First-principles data

## simple cubic elemental silicon, biaxially strained by -1% in the (111) plane
PET-OMAD-S (machine-learned potential) results
mean atomic volume: 15.7 Å³ per atom
experiment: unstrained Si (Fd-3m): volume 20.02 Å³/atom (298 K, diffraction)

## Pb$_{2}$Si$_{6}$C$_{7}$Ge (P3m1, #156), biaxially strained by -2.4% in the (0001) plane
rev-vdW-DF2 results
mean atomic volume: 13.2 Å³ per atom

## In$_{2}$Ga$_{2}$P$_{3}$As (Pm, #6)
GFN1-xTB (tight binding) results
mean atomic volume: 24.2 Å³ per atom

## CoNiCuAl (P4mm, #99)
EAM (force field) results
remark: doubtful: it relaxed to a cell whose proportions differ from the given one's by over 8%
mean atomic volume: 12.6 Å³ per atom

## BAl$_{3}$N$_{4}$ (Pmm2, #25)
DFT (PBE) results
mean atomic volume: 9.4 Å³ per atom

## smithsonite (zinc(II) carbonate), biaxially strained by -0.8% in the (0001) plane
DFT (PBEsol) results
mean atomic volume: 9.2 Å³ per atom
experiment: unstrained ZnCO3 (R-3c): volume 9.39 Å³/atom (diffraction)

## zirconium(IV) silicate (ZrSiO$_{4}$) (Cmmm, #65)
DFT-LDA results
mean atomic volume: 10.1 Å³ per atom
experiment: ZrSiO4 (I41/amd): volume 10.95 Å³/atom (diffraction)

## CoFe (C2/m, #12)
DFT (PBE) results
mean atomic volume: 11.5 Å³ per atom
experiment: CoFe (Pm-3m): volume 11.66 Å³/atom (diffraction)